First-principles data

- Hf3ZrCo2 (space group Pmc21), Au substituting for Co (next to 5 Hf and 2 Zr), 1 in 8: r2SCAN lattice constant a 4.416 Å, lattice constant b 7.852 Å, lattice constant c 6.397 Å, mean distance from the doped site to its 7 nearest neighbours 2.802 Å, change in volume per atom 2.247 %
- TiAl2Cl8 (space group C2/c), Ta substituting for Ti, 1 in 4: r²SCAN+D3(BJ) lattice constant a 17.02 Å, lattice constant b 7.508 Å, lattice constant c 11.77 Å, mean distance from the doped site to its 6 nearest neighbours 2.557 Å, change in volume per atom -0.204 %
- Mg5YPt (space group Cmcm): r2SCAN lattice constant a 4.283 Å, lattice constant b 10.10 Å, lattice constant c 14.25 Å
- L12 GaFe<sub>3</sub> (space group No. 221), point defect Ru<sub>Ga</sub>, 1 out of 8: r2SCAN lattice constant a 3.654 Å, mean distance from the doped site to its 12 nearest neighbours 2.610 Å, change in volume per atom 1.124 %
- tetragonal CdAg<sub>2</sub>GeS<sub>4</sub> (space group No. 121): r2SCAN lattice constant a 5.608 Å, lattice constant c 11.71 Å, density 4.771 g/cm³, mean distance to the nearest neighbour 2.354 Å, shortest distance between two atoms 2.236 Å [experiment: CdAg2GeS4 (orthorhombic): density 4.827 g/cm³ (calculated from X-ray cell)]
- rhombohedral Co<sub>8</sub>NbHf<sub>2</sub>Sc (space group No. 160), point defect Rh<sub>Co</sub> (site 2 of 4), 1 out of 24: r2SCAN lattice constant a 4.783 Å, lattice constant c 23.63 Å, mean distance from the doped site to its 6 nearest neighbours 2.491 Å, change in volume per atom 1.039 %
- triclinic Hg<sub>3</sub>Cs<sub>2</sub>I<sub>8</sub> (space group No. 1), point defect Se<sub>I</sub> (site 4 of 5), 1 out of 16: PBEsol lattice constant a 7.179 Å, lattice constant b 7.665 Å, lattice constant c 11.61 Å, mean distance from the doped site to its 2 nearest neighbours 2.570 Å, change in volume per atom -3.120 %
- trigonal SnNiSb<sub>2</sub> (space group No. 156): PBEsol lattice constant a 4.092 Å, lattice constant c 7.563 Å, density 6.372 g/cm³, mean distance to the nearest neighbour 2.542 Å, shortest distance between two atoms 2.439 Å
- cubic Tl<sub>3</sub>Dy (space group No. 221): PBEsol lattice constant a 4.692 Å [experiment: a = 4.672 Å (AuCu3 type, X-ray diffraction)]
- K6InTe4Cl (space group P63mc), S substituting for Te (4-fold site), 1 in 16: r2SCAN lattice constant a 11.38 Å, lattice constant c 7.998 Å, mean distance from the doped site to its nearest neighbour 2.467 Å, change in volume per atom -1.045 %
- YCuSe2 (space group P21/c), Zr substituting for Y, 1 in 8: HSE06 lattice constant a 6.638 Å, lattice constant b 7.267 Å, lattice constant c 7.005 Å, mean distance from the doped site to its 11 nearest neighbours 3.056 Å, change in volume per atom -1.050 %
- tetragonal RhYBC (space group No. 129), point defect O<sub>C</sub>, 1 out of 8: r2SCAN lattice constant a 3.707 Å, lattice constant c 7.665 Å, mean distance from the doped site to its nearest neighbour 1.453 Å, change in volume per atom -0.489 %
- Cd3ZnSe2Te2 (space group Pm), S substituting for Se (next to 3 Cd and 1 Zn), 1 in 8: r2SCAN lattice constant a 7.226 Å, lattice constant b 4.392 Å, lattice constant c 7.572 Å, mean distance from the doped site to its 4 nearest neighbours 2.536 Å, change in volume per atom -0.794 %
- tetragonal InCs<sub>2</sub>Cl<sub>5</sub> (space group No. 107), point defect Tl<sub>In</sub>, 1 out of 4: r2SCAN lattice constant a 7.727 Å, lattice constant c 9.788 Å, mean distance from the doped site to its 5 nearest neighbours 2.539 Å, change in volume per atom 0.350 %
- monoclinic ordered Sn<sub>0.2</sub>Ge<sub>0.8</sub> (space group No. 12): r2SCAN lattice constant a 7.155 Å, lattice constant b 4.136 Å, lattice constant c 17.24 Å
- TiMn2O6 (space group P-31m): r2SCAN (remark: not the ground state) lattice constant a 4.782 Å, lattice constant c 4.300 Å, density 4.948 g/cm³, mean distance to the nearest neighbour 1.892 Å, shortest distance between two atoms 1.881 Å
- monoclinic Al<sub>2</sub>ZnTi<sub>5</sub> (space group No. 12), point defect Cd<sub>Al</sub>, 1 out of 8: r2SCAN lattice constant a 5.672 Å, lattice constant b 5.671 Å, lattice constant c 8.537 Å, mean distance from the doped site to its 12 nearest neighbours 2.872 Å, change in volume per atom 0.949 %
- monoclinic HfSe<sub>3</sub> (hafnium triselenide) (space group No. 11): r²SCAN+rVV10 lattice constant a 5.405 Å, lattice constant b 3.727 Å, lattice constant c 9.460 Å [experiment: a = 5.379 Å (295 K, powder X-ray diffraction, on the paper's own axes)]
- fcc rhodium metal: r2SCAN lattice constant a 3.804 Å [experiment: a = 3.8 Å (fcc)]
- SrFe2OS2 (space group Pmmn), Ga substituting for Fe, 25% Ga: r2SCAN (remark: not the ground state) lattice constant a 3.805 Å, lattice constant b 9.260 Å, lattice constant c 6.432 Å, mean distance from the doped site to its nearest neighbour 1.832 Å, change in volume per atom -0.202 %
- Y5Si3 (space group P63/mcm), Ir substituting for Si, 1 in 12: r2SCAN lattice constant a 8.434 Å, lattice constant c 6.396 Å, mean distance from the doped site to its 11 nearest neighbours 3.159 Å, change in volume per atom -0.274 %
- orthorhombic AlGa<sub>6</sub>AsSb<sub>6</sub> (space group No. 44), point defect Sn<sub>Sb</sub> (site 3 of 3), 1 out of 12: r2SCAN lattice constant a 4.282 Å, lattice constant b 30.12 Å, lattice constant c 6.065 Å, mean distance from the doped site to its 4 nearest neighbours 2.619 Å, change in volume per atom 0.020 %
- monoclinic SnFBr (space group No. 11), point defect O<sub>F</sub>, 1 out of 12: r²SCAN+rVV10 lattice constant a 6.283 Å, lattice constant b 4.368 Å, lattice constant c 6.118 Å, mean distance from the doped site to its 5 nearest neighbours 2.294 Å, change in volume per atom -0.565 %
- orthorhombic ordered Ga<sub>0.75</sub>Al<sub>0.25</sub>Sb (space group No. 38), point defect Pb<sub>Ga</sub> (site 2 of 2), 16.7% Pb-doped: r2SCAN lattice constant a 4.416 Å, lattice constant b 8.857 Å, lattice constant c 12.50 Å, mean distance from the doped site to its 4 nearest neighbours 2.901 Å, change in volume per atom 5.259 %
- Ti2Sn2SSe7 (space group P3m1): r²SCAN+D3(BJ) lattice constant a 3.682 Å, lattice constant c 24.38 Å
- In3GaP3As (space group Amm2): r2SCAN lattice constant a 4.137 Å, lattice constant b 8.253 Å, lattice constant c 11.71 Å
- thortveitite (scandium disilicate), point defect H<sub>O</sub> (site 3 of 3), 1 out of 21: r2SCAN lattice constant a 6.607 Å, lattice constant b 8.470 Å, lattice constant c 4.699 Å, mean distance from the doped site to its nearest neighbour 1.501 Å, change in volume per atom 1.196 %
- monoclinic ordered Ta<sub>0.5</sub>Nb<sub>0.5</sub>P (space group No. 5), point defect Ti<sub>Ta</sub> (site 2 of 2), 11.1% Ti-doped: r2SCAN lattice constant a 4.709 Å, lattice constant b 11.43 Å, lattice constant c 7.443 Å, mean distance from the doped site to its 6 nearest neighbours 2.519 Å, change in volume per atom -0.086 %
- TaNb15 (space group Cmmm): r2SCAN lattice constant a 6.625 Å, lattice constant b 9.309 Å, lattice constant c 9.338 Å
- rhombohedral PbBa<sub>2</sub>B<sub>6</sub>O<sub>12</sub> (space group No. 148): HSE06 lattice constant a 7.223 Å, lattice constant c 19.06 Å
- monoclinic Sn<sub>3</sub>Ba<sub>2</sub>O<sub>8</sub> (space group No. 12): r2SCAN lattice constant a 12.63 Å, lattice constant b 6.500 Å, lattice constant c 5.484 Å, density 5.960 g/cm³, mean distance to the nearest neighbour 2.147 Å, β of the conventional cell 110.0 °
- Zn3Mo2O9 (space group P21/m): r2SCAN lattice constant a 7.755 Å, lattice constant b 7.103 Å, lattice constant c 8.365 Å, β of the conventional cell 117.3 ° [experiment: a = 7.757, b = 7.132, c = 8.37 Å (diffraction, on the paper's own axes)]